{"compound": "vacancy-ordered double perovskite cesium tin(IV) iodide", "system": "-2% uniaxial strain along [111]", "method": "GGA-PBE", "unit cell dimension a [Å]": 12.01, "mass density [g/cm^3]": 4.396, "average nearest-neighbor distance ⟨d_NN⟩ [Å]": 3.196, "shortest bond length from Sn to its first coordination sphere [Å]": 2.909, "maximum first-shell Sn–neighbour separation r_max [Å]": 2.909, "mean lateral strain ε_lat [%]": 0.525, "measured": "unstrained Cs2SnI6 (cubic K2PtCl6 type, Fm-3m): a = 11.642 Å (300 K, powder XRD)"}
{"compound": "CaYScO₄ (calcium yttrium scandium oxide)", "space_group": "I4mm", "method": "MACE-MPA-0 (machine-learned potential)", "average volume per atom [Å³ per atom]": 13.7}
{"compound": "In₂GaAlO₆ (indium gallium aluminum oxide)", "space_group": "P-6m2", "system": "at 4 GPa", "method": "HSE06@PBE", "calculated min. direct gap [eV]": 4.227}
{"compound": "TaW₂Ge₃Si₃", "space_group": "I4mm", "method": "PET-OMat-S (machine-learned potential)", "E_form [eV per atom]": -0.16}
{"compound": "GeFe₂O₄", "space_group": "Fd-3m", "system": "no spin", "method": "GGA-PBEsol", "unit cell dimension a [Å]": 8.190, "mass density [g/cm^3]": 6.004, "average nearest-neighbor distance ⟨d_NN⟩ [Å]": 1.946, "measured": "GeFe2O4 (spinel, Fd-3m): density 5.55 g/cm³; GeFe2O4 (spinel, Fd-3m): a = 8.411 Å"}
{"compound": "SiWO₅", "space_group": "I4mm", "method": "GGA-PBEsol", "E_form [eV per atom]": -2.24}
{"compound": "BiSbCl₆", "system": "2D form", "method": "PBE+D3(BJ)", "ionization potential (IP) [eV]": 7.21}
{"compound": "PZT 50/50", "space_group": "P4mm", "system": "-3% biaxial strain in the (001) plane", "method": "GGA-PBE", "out-of-plane strain normal to (001) [%]": 9.366}
{"compound": "InGaPAs", "space_group": "P3m1", "system": "-1.6% biaxial strain in the (0001) plane", "method": "GFN1-xTB (tight binding)", "strain energy E_s [meV atom⁻¹]": 4.943, "half-trace of the in-plane stress tensor (compression negative) [GPa]": -2.072}
{"compound": "ferroelectric lithium tantalate", "system": "+0.8% uniaxial strain along [0001]", "method": "GGA-PBEsol", "unit cell dimension a [Å]": 5.128, "c-axis length [Å]": 13.88, "mass density [g/cm^3]": 7.435, "average nearest-neighbor distance ⟨d_NN⟩ [Å]": 1.940, "shortest bond length from Li to its first coordination sphere [Å]": 2.040, "maximum first-shell Li–neighbour separation r_max [Å]": 2.278, "measured": "unstrained LiTaO3 (R3c): a = 5.154, c = 13.783 Å (single crystal); unstrained LiTaO3 (trigonal, R3c): density 7.454 g/cm³ (298 K, X-ray density)"}
{"compound": "MnSnTa₂O₈ (manganese tin tantalum oxide)", "space_group": "C2/m", "method": "GGA-PBEsol", "average volume per atom [Å³ per atom]": 14.4}
{"compound": "ZnY6Ag", "space_group": "P-6m2", "method": "SevenNet-l3i5 (machine-learned potential)", "softest optical mode frequency at q = 0 (negative if unstable) [1/cm]": -79.59}
{"compound": "CaZrO3", "space_group": "P4mm", "method": "MACE-MPA-0 (machine-learned potential)", "remark": "doubtful: it relaxed to a cell whose proportions differ from the given one's by over 8%; without LO-TO splitting", "highest phonon wavenumber at q = 0 (without LO–TO splitting) [1/cm]": 614}
{"compound": "CdCuW₂O₈ (cadmium copper tungsten oxide)", "space_group": "P2", "method": "DFT-LDA", "net magnetic moment μ [μ_B/atom]": 0.08}
{"compound": "intermetallic Mo₃Ti", "space_group": "Pm-3n", "method": "GGA-PBE", "remark": "doubtful", "mean density of states in a window of roughly ±0.2 eV centred on E_F [states/eV per atom]": 1.065}
{"compound": "ReWMoO₉ (rhenium tungsten molybdenum oxide)", "space_group": "P2/m", "method": "PET-OMat-S (machine-learned potential)", "Hill-averaged shear modulus G_H [GPa]": 105.7, "E_Hill [GPa]": 261.4}
{"compound": "ScAlN2", "space_group": "R-3m", "method": "r²SCAN", "average volume per atom [Å³ per atom]": 9.8}
{"compound": "RuCoSi₄ (ruthenium cobalt silicide)", "space_group": "R-3m", "system": "at 10 GPa", "method": "GGA-PBEsol", "average volume per atom [Å³ per atom]": 13.0}
{"compound": "silicon diselenide", "space_group": "P6₂22", "method": "CHGNet 0.3.0 (machine-learned potential)", "average volume per atom [Å³ per atom]": 35.1, "measured": "SiSe2 (Ibam): volume 28.28 Å³/atom (diffraction)"}
{"compound": "Cd₆SSe₂Te₃", "space_group": "Cm", "system": "-2.25% biaxial strain in the (001) plane", "method": "HSE06@PBE", "calculated min. direct gap [eV]": 0.903}
{"compound": "Li3V2SbO6", "space_group": "C2/m", "method": "r²SCAN", "remark": "doubtful", "mean density of states in a window of roughly ±0.4 eV centred on E_F [states/eV per atom]": 0.310, "degree of spin polarisation around E_F [%]": 100}
{"compound": "intermetallic Ru₅Rh", "space_group": "P-3m1", "method": "PBE+SOC", "calculated bandgap [eV]": 0.00}
{"compound": "WMoO6", "space_group": "P4/nmm", "system": "+1% biaxial strain in the (001) plane", "method": "r²SCAN", "calculated min. direct gap [eV]": 0.455}
{"compound": "La5YO9", "space_group": "Cm", "system": "-3.6% biaxial strain in the (010) plane, other dimensions held", "method": "GGA-PBEsol", "strain energy E_s [meV atom⁻¹]": 37.36, "half-trace of the in-plane stress tensor (compression negative) [GPa]": -11.32}